First-principles data

With DD-PBE0, we obtain for Ag3Cs2FrSb2 (R-3m) a computed minimum vertical band gap of 1.972 eV.
When Fe0.5Ni0.5 (alloy, Fm-3m) is measured, the saturation moment per atom is 1.65 μB (magnetisation). With DFT (LDA), we obtain for FeNi (Pm-3m) a net spin moment of 1.71 μB/atom.